Calculated properties

With HSE06+BSE, we obtain for Al2Si2O7 (space group C2/m) a n at 589 nm including e–h interaction of 1.753. Experimentally, Al2Si2O7 (high-pressure phase) has a refractive index of 1.757 (at 589 nm, mean index, synthesised above about 100 kbar, possible OH content).

With HSE06+BSE, we obtain for cubic perovskite SrSiO₃ (uniaxially strained by -1.5% along [110]) a n at 589 nm including e–h interaction of 1.988. In experiments on unstrained SrSiO3 (monoclinic), the refractive index is 1.599 (at 589 nm, smaller of two listed indices).

Calculations on SrClBr (space group R3̄m) (+1% biaxial strain parallel to (112̄0), zero out-of-plane strain) with HSE06+BSE yield a n at 589 nm including e–h interaction of 1.906.

Calculations on TlNbO4 (space group P2/c) with HSE06+BSE yield a n at 589 nm including e–h interaction of 2.564.

With HSE06+BSE, we obtain for MgZnS₂ (space group R3m) a n at 589 nm including e–h interaction of 2.402.

Calculations on YInGe2O7 (space group C2) (+1% biaxial strain in the (001) plane) with HSE06+BSE yield a n at 589 nm including e–h interaction of 1.953.

Calculations on Mg₂SiO₄ (space group P3̄m1) (uniaxially strained by +3.6% along [112̄0]) with HSE06+BSE yield a n at 589 nm including e–h interaction of 1.752. Measurements on unstrained Mg2SiO4 (forsterite) find a refractive index of 1.67 (at 589 nm, single value for birefringent crystal).

With HSE06+BSE, we obtain for Y₂O₂BrI (space group P4mm) a n at 589 nm including e–h interaction of 2.277.

With HSE06+BSE, we obtain for MgO (space group Fm3̄m) a n at 589 nm including e–h interaction of 1.847. In experiments on it, the refractive index is 1.74 (mean index).

Calculations on BaAl₂Se₄ (space group I422) with HSE06+BSE yield a n at 589 nm including e–h interaction of 2.529.

Calculations on PbTa₂O₆ (space group P4/mmm) (uniaxially strained by +2.25% along [001], zero transverse strain) with HSE06+BSE yield a n at 589 nm including e–h interaction of 2.515.

Calculations on ScGaAl₂N₄ (space group P2/m) with HSE06+BSE yield a n at 589 nm including e–h interaction of 2.667.

Calculations on cubic GaN (shear strain of +2.4% between the [110] and [001] directions) with HSE06+BSE yield a n at 589 nm including e–h interaction of 2.554. When unstrained GaN (zincblende, F-43m) is measured, the refractive index is 2.3 (at 1550 nm).

Calculations on SrCaO₂ (space group R3̄m) with HSE06+BSE yield a n at 589 nm including e–h interaction of 2.030.

With HSE06+BSE, we obtain for InSBr (space group P3m1) a n at 589 nm including e–h interaction of 2.541.

Calculations on γ-TeO₂ with HSE06+BSE yield a n at 589 nm including e–h interaction of 2.414. As measured, TeO2 (P41212) has a refractive index of 2.35.

Calculations on Sr₂CdO₃ (space group P3̄m1) with HSE06+BSE yield a n at 589 nm including e–h interaction of 2.218.

Calculations on CsPN2 (space group Fd-3m) with HSE06+BSE yield a n at 589 nm including e–h interaction of 2.288.

Calculations on YInSiGeO₇ (space group P1) with HSE06+BSE yield a n at 589 nm including e–h interaction of 1.873.

With G0W0+BSE, we obtain for GaAl₂N₃ (space group Immm) a n at 589 nm including e–h interaction of 2.370. When GaAl2N3 (alloy, P63mc) is measured, the refractive index is 2.176 (film, in the basal plane, prism coupling at 632.8 nm).

With HSE06+BSE, we obtain for SnSi₃O₈ (space group C2/m) a n at 589 nm including e–h interaction of 1.855.

Calculations on tetrarooseveltite (BiAsO₄) with G0W0+BSE yield a n at 589 nm including e–h interaction of 2.282. As measured, it has a refractive index of 2.2 (β, at 589 nm, only one index listed).

With HSE06+BSE, we obtain for SrCaS₂ (space group R3̄m) a n at 589 nm including e–h interaction of 2.358.

With HSE06+BSE, we obtain for Ba₂SeH₂ (space group I4/mmm) a n at 589 nm including e–h interaction of 2.492.